First-principles data

Mn₂SrAs₂ (No. 164), ε_biax = +1% in the (0001) plane
functional: DFT-r2SCAN
remark: not the ground state
D(E) averaged from about 0.2 eV below to about 0.2 eV above EF: 0.914 states/eV per atom
spin polarization ratio near the Fermi energy: -44.11 %
maximum spin magnetic moment on a single atom: 3.310 μB
expt.: unstrained Mn2SrAs2 (trigonal CaAl2Si2-type, P-3m1): ordered moment 3.6 μB (for Mn, neutron diffraction)

W₆Ta (No. 69), +2% biaxial strain in (010), no Poisson relaxation
functional: DFT-PBEsol
D(E) averaged from about 0.2 eV below to about 0.2 eV above EF: 0.402 states/eV per atom

NbZrN2 (P-6m2)
functional: DFT-PBEsol
D(E) averaged from about 0.2 eV below to about 0.2 eV above EF: 0.377 states/eV per atom

NaLiNbO2 (P3m1), at 10 GPa
functional: revTPSS
D(E) averaged from about 0.2 eV below to about 0.2 eV above EF: 0.324 states/eV per atom

VCuKN₂ (No. 115), [110] axis strained uniaxially by +2%
functional: DFT-PBE
D(E) averaged from about 0.2 eV below to about 0.2 eV above EF: 0.344 states/eV per atom
spin polarization ratio near the Fermi energy: 73.04 %
maximum spin magnetic moment on a single atom: 0.962 μB

SnZnS₂ (No. 99)
functional: DFT-r2SCAN
remark: doubtful
D(E) averaged from about 0.2 eV below to about 0.2 eV above EF: 0.107 states/eV per atom

ZrTiGe2 (P2/m)
functional: DFT-PBE
D(E) averaged from about 0.2 eV below to about 0.2 eV above EF: 0.505 states/eV per atom
mean Fermi speed: 3.511 10⁵ m/s

Al₂CuZr (No. 129)
functional: DFT-PBE
D(E) averaged from about 0.2 eV below to about 0.2 eV above EF: 0.427 states/eV per atom
modulus of rigidity (Hill average): 61.20 GPa
Young's modulus (Voigt–Reuss–Hill average): 153.0 GPa
elastic modulus C11: 182.3 GPa
elastic modulus C12: 70.40 GPa
elastic modulus C13: 65.43 GPa

Ni₅Mn₂ (No. 71)
functional: DFT-PBE
D(E) averaged from about 0.2 eV below to about 0.2 eV above EF: 1.031 states/eV per atom
spin polarization ratio near the Fermi energy: -45.89 %
maximum spin magnetic moment on a single atom: 3.299 μB

Sn₂Cu₃Pd₃ (No. 25)
functional: DFT-PBEsol
D(E) averaged from about 0.2 eV below to about 0.2 eV above EF: 0.379 states/eV per atom

scandium monoselenide (No. 225), in the unit cell of ScS
functional: DFT-PBEsol
D(E) averaged from about 0.2 eV below to about 0.2 eV above EF: 0.504 states/eV per atom
mean Fermi speed: 7.523 10⁵ m/s

rhombohedral nickel(II) sulfide
functional: DFT-PBEsol
D(E) averaged from about 0.2 eV below to about 0.2 eV above EF: 0.478 states/eV per atom

MnReYbSb₂ (No. 156), at 2 GPa
functional: DFT-PBE
remark: 4f moments left out
D(E) averaged from about 0.2 eV below to about 0.2 eV above EF: 0.451 states/eV per atom
spin polarization ratio near the Fermi energy: 49.09 %
maximum spin magnetic moment on a single atom: 2.479 μB

Si₅C₃Ge₂ (No. 119), ε_biax = +3% in the (001) plane
functional: DFT (LDA)
D(E) averaged from about 0.2 eV below to about 0.2 eV above EF: 0.105 states/eV per atom

MoBaO₂S (No. 123)
functional: WC
D(E) averaged from about 0.2 eV below to about 0.2 eV above EF: 0.450 states/eV per atom

ReSnS₂Se₂ (No. 156)
functional: rev-vdW-DF2
D(E) averaged from about 0.2 eV below to about 0.2 eV above EF: 0.532 states/eV per atom